First-principles data

Calculations on Mg2TaPt4Si3 in #115 with PET-OMat-S (machine-learned potential) yield an E_f of -0.61 eV/atom.
With HSE12s, we obtain for In2Ga2Te3S in #8 (remark: doubtful: the cells may differ in a second way, such as a distortion that only some of them made, so their differences needn't come from the stated change) a computed band gap of 0.38 eV.
With r2SCAN, we obtain for CrPd3 in #139 a lattice parameter a of 3.921 Å, a cell length c of 15.46 Å, a theoretical density of 10.38 g/cc, an average nearest-neighbor distance ⟨d_NN⟩ of 2.746 Å, a shortest bond length from Cr to its first coordination sphere of 2.747 Å and a longest Cr–X distance (X = first-shell neighbor) of 2.772 Å.
Calculations on Y6C2N in #12 with PET-OMat-S (machine-learned potential) yield a volume of 22.2 Å³/atom.
With WC, we obtain for TaRu in #123 a power reflection coefficient at 589 nm of 52.59 %, a refractive index n (λ = 589 nm) of 4.330, an optical constant k at λ = 589 nm of 2.849, a refractive index n (λ = 193 nm) of 1.227 and an optical constant k at λ = 193 nm of 3.146.
Calculations on Ti2CuAl2 in #107 (-2% biaxial strain in the (001) plane) with WC yield a computed band gap of 0.00 eV.
Calculations on Al2GaP2As in #107 (+1.5% biaxial strain in the (110) plane) with SCAN yield a density of states within about 0.2 eV of the Fermi energy of 0.400 states/eV per atom.
With PBEsol, we obtain for Mn2CoAl3 in #123 (-1.5% biaxial strain in the (001) plane) a density of states within about 0.2 eV of the Fermi energy of 0.449 states/eV per atom, a spin polarization around the Fermi energy of -25.07 %, a largest on-site spin moment of 2.264 μB, a magneto-crystalline anisotropy energy per atom (positive values indicate an easy axis) of 0.105 meV per atom, an E_MCA/V (easy axis positive) of 1.391 MJ/m³ and an orbital moment m_orb of the most strongly magnetic element of 0.027 μB.
Calculations on W2AuSe4 in #227 with PET-OMat-S (machine-learned potential) yield an E_f of 0.06 eV/atom.
Calculations on Ba3SnS4 in Pmm2 with PBEsol yield a CBM effective mass of 0.50 m_e.
Calculations on perovskite magnesium metagermanate in #62 with LDA (remark: doubtful: it includes the strain energy of another functional's geometry) yield an E_f of -2.43 eV/atom. When MgGeO3 (phase not stated) is measured, the formation enthalpy is -1208.3 kJ/mol (298 K).
With r2SCAN, we obtain for Li2SrGeSe4 in #121 (at 1 GPa) an absorption edge at α = 10 μm⁻¹ of 3.245 eV, a power reflection coefficient at 589 nm of 19.92 %, a refractive index n (λ = 589 nm) of 2.612, an optical constant k at λ = 589 nm of 0.005, a refractive index n (λ = 193 nm) of 2.035 and an optical constant k at λ = 193 nm of 1.887.
With HSE06, we obtain for Ag4WO5 in #87 (-2% biaxial strain in the (001) plane) a computed band gap of 0.64 eV.
With PBEsol, we obtain for UIr3B2 in #191 (+1.5% uniaxial strain along [0001]) a volume of 13.2 Å³/atom. When unstrained UIr3B2 (P6/mmm) is measured, the volume is 13.24 Å³/atom (diffraction).
With r²SCAN+D3(BJ), we obtain for lithium iodide (LiI) in #194 an elastic Debye temperature θ_D of 201.3 K. Measurements on LiI (rocksalt, Fm-3m) find a Debye temperature of 178 K (from elastic constants, low-temperature limit).
Calculations on Hg3Zn2Se5 in #8 with r2SCAN yield a volume of 26.6 Å³/atom.